With PBE+D3(BJ), we obtain for ordered MoSe1.5Te0.5 (P3m1) (under biaxial strain of -0.75% in the (0001) plane) a relative change in the (0001) interplanar spacing of 0.316 %. With DFT-PBEsol, we obtain for a 2D form of FeI2 a net magnetic moment μ of 1.33 μ_B/atom. With DFT-r2SCAN, we obtain for Sc3BN4 (Pm) (at p = 3 GPa) a hole conductivity effective mass (directional harmonic mean) of 0.973 m₀. With DFT-PBE, we obtain for Ta2O5 (Cmmm) a V/N of 14.1 A^3/atom. In experiments on Ta2O5 (Pmmm), the volume is 12.73 Å³/atom (diffraction).